Calculated properties

r2SCAN gives omega-Ta a lattice constant a of 4.856 Å, a unit-cell edge length c of 2.712 Å, a D_calc of 16.28 g/cm^3, an average nearest-neighbor distance of 2.712 Å and an average nearest-neighbor distance around Ta (CN = 11) of 2.984 Å. When Ta (Im-3m) is measured, the density is 16.65 g/cm³ (initial density of shock-compression samples).
PBEsol gives Pb4Sn3S5Se2 (Cm) a lattice constant a of 7.210 Å, a b lattice parameter of 4.167 Å and a unit-cell edge length c of 23.94 Å.
r2SCAN gives the magnesium yttrium sulfide MgY8S4 (C2/m) a lattice constant a of 18.64 Å, a b lattice parameter of 3.875 Å and a unit-cell edge length c of 13.18 Å.
r2SCAN predicts that AuCu2In4 intermetallic (P-1) has a lattice constant a of 4.277 Å, a b lattice parameter of 5.371 Å, a unit-cell edge length c of 6.807 Å, a D_calc of 9.265 g/cm^3, an average nearest-neighbor distance of 2.714 Å and an average nearest-neighbor distance around Cu (CN = 10) of 2.757 Å.
r2SCAN predicts that Te at the Bi position (next to 4 Bi and 4 La) in LaGaBi2 intermetallic (P6/mmm) (1-in-24 replacement) has a lattice constant a of 13.68 Å, a unit-cell edge length c of 4.388 Å, a mean dopant–neighbour distance over the 8 closest atoms of 3.379 Å and a change in average atomic volume of -0.196 %.
r2SCAN gives Cu at the Sn position in L12 Pt3Sn (Pm-3m) (1-in-8 replacement) a lattice constant a of 4.005 Å, a mean dopant–neighbour distance over the 12 closest atoms of 2.789 Å and a change in average atomic volume of -1.484 %.
r2SCAN predicts that Pb at the Al position in ScAu2Al intermetallic (Fm-3m) (1-in-8 replacement) has a lattice constant a of 6.592 Å, a mean dopant–neighbour distance over the 8 closest atoms of 3.032 Å and a change in average atomic volume of 2.024 %.
HSE06 predicts that IO2PbSb (Cmcm) has a lattice constant a of 5.787 Å, a b lattice parameter of 13.83 Å, a unit-cell edge length c of 5.542 Å, a D_calc of 7.306 g/cm^3, an average nearest-neighbor distance of 2.456 Å and a minimum interatomic distance of 2.109 Å.
r2SCAN gives SSc2Si (Cmcm) a lattice constant a of 3.813 Å, a b lattice parameter of 20.31 Å and a unit-cell edge length c of 3.698 Å.
r2SCAN gives Rh at the Pt position in platinum silicide Pt2Si3 (P63/mmc) (6.25% Rh substitution) a lattice constant a of 3.898 Å, a unit-cell edge length c of 12.03 Å, a mean dopant–neighbour distance over the 8 closest atoms of 2.493 Å and a change in average atomic volume of -0.405 %.
r2SCAN gives Zn at the Au position in barium magnesium gold silicide BaMg2AuSi (I4mm) (1-in-5 replacement) a lattice constant a of 4.584 Å, a unit-cell edge length c of 11.69 Å, a mean dopant–neighbour distance over the 5 closest atoms of 2.828 Å and a change in average atomic volume of 0.294 %.
PBEsol gives Zr at the Ti position in Heusler Co2GaTi (1-in-8 replacement) a lattice constant a of 5.783 Å, a mean dopant–neighbour distance over the 8 closest atoms of 2.562 Å and a change in average atomic volume of 1.582 %.
r2SCAN gives In substituting for Hg in AgCuHgSiSe4 (I-4) (1 in 4) a lattice constant a of 5.938 Å, a unit-cell edge length c of 11.01 Å, a mean dopant–neighbour distance over the 4 closest atoms of 2.755 Å and a change in average atomic volume of 0.733 %.
r2SCAN+D3(BJ) predicts that Pt3PdSe8 (R-3m) has a lattice constant a of 7.376 Å, a unit-cell edge length c of 17.09 Å, a D_calc of 8.186 g/cm^3, an average nearest-neighbor distance of 2.505 Å and an avg. interlayer spacing of 5.698 Å.
PBEsol gives Ir16O31Si (R3) a lattice constant a of 13.99 Å and a unit-cell edge length c of 8.320 Å.
r2SCAN gives NbPd6Sn intermetallic (P4/mmm) a lattice constant a of 3.969 Å and a unit-cell edge length c of 7.984 Å.
r2SCAN predicts that Sc3Zr intermetallic (P-6m2) has a lattice constant a of 3.306 Å and a unit-cell edge length c of 10.34 Å.
r2SCAN predicts that the strontium nickel selenide SrNiSe2 (Cmcm) has a lattice constant a of 6.921 Å, a b lattice parameter of 10.54 Å, a unit-cell edge length c of 5.377 Å, a D_calc of 5.153 g/cm^3, an average nearest-neighbor distance of 2.541 Å and an average nearest-neighbor distance around Ni (CN = 4) of 2.351 Å.
r2SCAN gives Sr3Pd intermetallic (Cmcm) a lattice constant a of 4.287 Å, a b lattice parameter of 14.13 Å and a unit-cell edge length c of 10.46 Å.
r2SCAN gives ZrIrP (P-62m) a lattice constant a of 6.413 Å, a unit-cell edge length c of 3.908 Å, a D_calc of 11.25 g/cm^3, an average nearest-neighbor distance of 2.504 Å and a minimum interatomic distance of 2.421 Å.
r2SCAN gives K4AgAuP2 (C2/m) a lattice constant a of 7.605 Å, a b lattice parameter of 9.789 Å and a unit-cell edge length c of 5.995 Å.
PBEsol predicts that CMgN2 (R-3m) has a lattice constant a of 3.261 Å and a unit-cell edge length c of 14.15 Å. Measurements on it find a = 3.273, c = 14.128 Å (powder X-ray diffraction).
r2SCAN predicts that Na at the Ca position in barium calcium germanide BaCaGe (Pnma) (1-in-8 replacement) has a lattice constant a of 8.567 Å, a b lattice parameter of 5.009 Å, a unit-cell edge length c of 9.296 Å, a mean dopant–neighbour distance over the 4 closest atoms of 3.207 Å and a change in average atomic volume of -0.270 %.
r2SCAN predicts that the scandium tin antimonide Sc10Sn3Sb3 (P-62m) has a lattice constant a of 8.423 Å and a unit-cell edge length c of 6.018 Å.